Simulation summary

BaLaPd2As2 (P-3m1, #164)
functional: PBEsol
volume: 23.5 Å3/atom

YScS (P4/nmm, #129)
functional: SG4
average DOS within approximately ±0.2 eV of the Fermi level: 0.698 states/eV per atom
Hill-averaged shear modulus G_H: 58.79 GPa
isotropic Young's modulus in the Voigt–Reuss–Hill (VRH) scheme: 143.7 GPa
C11: 147.0 GPa
C12: 75.28 GPa
C13: 41.98 GPa

Nb3MoRu2 (P4/mmm), -2% biaxial strain in the (001) plane
functional: PBEsol
average DOS within approximately ±0.2 eV of the Fermi level: 0.807 states/eV per atom
average in-plane normal stress (+ tensile, − compressive): -7.177 GPa

Ag3Rh3Ir6Al4 (Cm, #8)
functional: vdW-DF2
remark: doubtful: it includes the strain energy of another functional's geometry
enthalpy of formation: -0.07 eV atom⁻¹

TaAu3 (Fm-3m, #225)
functional: r2SCAN
volume: 17.3 Å3/atom

CsRbPtH4 (I-4m2, #119), +2% uniaxial strain along [100]
functional: PBEsol
calculated band gap E_g: 2.45 eV

Ti2CrIr2NiGa2 (P-4m2)
functional: LDA
orbital magnetic moment of the most magnetic element: 0.029 Bohr magnetons
isotropic Poisson ratio (VRH): 0.351
longitudinal wave velocity of the polycrystalline aggregate: 5.364 km s⁻¹
transverse wave speed c_T in a polycrystalline solid: 2.569 km s⁻¹
elastic Debye temperature θ_D: 365.1 K

HfVS2Se2 (P-3m1, #164)
functional: LDA
enthalpy of formation: -1.17 eV atom⁻¹

Y3SiN (Cmcm), -0.5% biaxial strain in the (001) plane
functional: r2SCAN
volume: 20.9 Å3/atom

AgHg2InS4 (Cm)
functional: r2SCAN
a-axis lattice constant: 15.22 angstrom
unit cell dimension b: 4.149 angstrom
c: 7.211 angstrom
density: 6.148 g/cc
nearest-neighbor distance averaged over all atoms: 2.495 angstrom
conventional unit cell angle β: 116.9 °

HfTa2CrC3 (R3m, #160)
functional: PET-OMat-S (machine-learned potential)
enthalpy of formation: -0.56 eV atom⁻¹

La2S2HF (P-6m2, #187)
functional: r2SCAN
harmonic mean of the directional hole effective masses: 1.043 m_e
Hill-averaged shear modulus G_H: 50.36 GPa
isotropic Young's modulus in the Voigt–Reuss–Hill (VRH) scheme: 126.9 GPa
C11: 176.7 GPa
C12: 75.60 GPa

Fe2Co4Si3Ge (Pmm2, #25), +2% uniaxial strain along [001]
functional: r2SCAN
net spin moment: 0.63 μ_B/atom

NiTiO3 (R32, #155), -4.5% biaxial strain in the (0001) plane
functional: HSE06
remark: not the ground state
net spin moment: 0.40 μ_B/atom
measured: unstrained NiTiO3 (R-3): saturation moment per atom = 0.446 μB (in a saturating field, 1.5 K, pulsed-field magnetisation)

YPt2B2C (I4/mmm, #139), -2% uniaxial strain along [001]
functional: HISS+SOC
calculated band gap E_g: 0.00 eV
measured: unstrained YPt2B2C (LuNi2B2C type, I4/mmm): band gap = 0 eV (a metal, no gap)

IrCoSi4 (R-3m)
functional: rSCAN
average DOS within approximately ±0.4 eV of the Fermi level: 0.321 states/eV per atom

FeIr4AgGa2 (P4/mmm, #123)
functional: MACE-MPA-0 (machine-learned potential)
remark: doubtful: it relaxed to a cell whose proportions differ from the given one's by over 8%; without LO-TO splitting
highest Γ-point phonon frequency: 216 cm-1

Ir8Ni (I4/mmm, #139)
functional: r2SCAN
calculated band gap E_g: 0.00 eV

AuCu2Al (P4/mmm, #123), on the lattice of PdCu2Al
functional: r2SCAN
nearest-neighbor distance averaged over all atoms: 2.583 angstrom
average distance from the Au site to its 12 nearest neighbors: 2.636 angstrom

BaTa2As2O11 (R-3m, #166), +1.5% shear strain between [1-100] and [11-20]
functional: PBEsol
CBM effective mass: 0.61 m_e

MnAu2Ga (Fm-3m, #225)
functional: LDA+SOC
net spin moment: 0.96 μ_B/atom

Ti2N2S (Cmc21, #36), +2% uniaxial strain along [001], other dimensions held
functional: PBEsol
remark: without LO-TO splitting
highest Γ-point phonon frequency: 773 cm-1

TaNbS4 (Pm)
functional: r²SCAN+D3(BJ)
volume: 19.4 Å3/atom

Ta11W (Cmmm, #65)
functional: PBEsol
average DOS within approximately ±0.4 eV of the Fermi level: 1.211 states/eV per atom